| Compound | Symmetry | System | Functional | Theoretical bandgap [eV] | measured |
|---|---|---|---|---|---|
| ZrSi3O8 | R3m | on the lattice of GeSi3O8 | DFT-PBE | 4.58 | - |
| half-Heusler NbFeBi | - | - | DFT-PBEsol | 0.60 | - |
| SnSiO4 | P63 | - | DFT-PBEsol | 2.91 | - |
| W2S3Se | Pmm2, #25 | +2% uniaxial strain along [001] | HSE06@PBE | 1.29 | - |
| Pb2Si4As3P3 | - | sheet | DFT-r2SCAN | 1.09 | - |
| SnHf3O8 | P3m1, #156 | -3% biaxial strain in the (10-10) plane | DFT-PBEsol | 3.87 | - |
| In4GaAlP6 | Cm, #8 | +3% uniaxial strain along [100], other dimensions held | DFT-r2SCAN | 1.29 | - |
| WMoN2 | Imm2, #44 | +1.6% biaxial strain in the (010) plane | AM05 | 0.00 | - |
| Ge3Si3N8 | Pm, #6 | -1.5% biaxial strain in the (001) plane | HSE06@PBE | 5.07 | - |
| ZnGeP2 (zinc germanium phosphide) | I-42d, #122 | on the lattice of CdGeP2 | DFT-PBE | 0.60 | unstrained ZnGeP2 (I-42d): band gap 2.0 eV (single crystal, absorption edge and electroreflectance) |
| LiAuCl2 | R-3m, #166 | - | HSE06+D4 | 2.26 | - |
| Zn6SSe3Te2 | P3m1, #156 | at 4.5 GPa | LDA (VWN) | 0.28 | - |
| In2Ga3AsN4 | P1, #1 | +2.4% uniaxial strain along [001] | DFT-PBEsol | 0.21 | - |
| Ga4Al2P3As3 | Cm | +3% uniaxial strain along [010], other dimensions held | HSE06@PBE | 1.40 | - |
| GeO2 | C2/c | +0.5% biaxial strain in the (001) plane | HSE06@PBE | 5.47 | unstrained GeO2 (rutile, P42/mnm): band gap 4.68 eV (10 K, optical absorption) |
| Sn7C | P-43m, #215 | -4.5% biaxial strain in the (001) plane | DFT-PBEsol | 0.00 | - |
| ScMg2Se3F | P-6m2, #187 | - | GW (G0W0@PBE) | 3.15 | - |
| rock salt magnesium oxide | - | - | DFT-HSE06 | 6.47 | band gap 7.8 eV (magnesia) |
| BaSrHf2O6 | I-42m, #121 | +2% biaxial strain in the (110) plane | DFT-PBEsol | 3.71 | - |
| AuGaO2 | P63/mmc, #194 | on the lattice of AgGaO2 | DFT-PBE | 0.00 | - |
| Zn3SSe2 | P-3m1 | - | DFT-PBE | 0.00 | - |
| ZrPtSe4 | P2/m, #10 | at 3 GPa | optB88-vdW | 0.00 | - |
| BiInTe3 | - | sheet | HSE06+D4 | 1.04 | - |
| Co2SiO4 | Fd-3m | spins alternating (001) planes | DFT-PBE | 0.00 | - |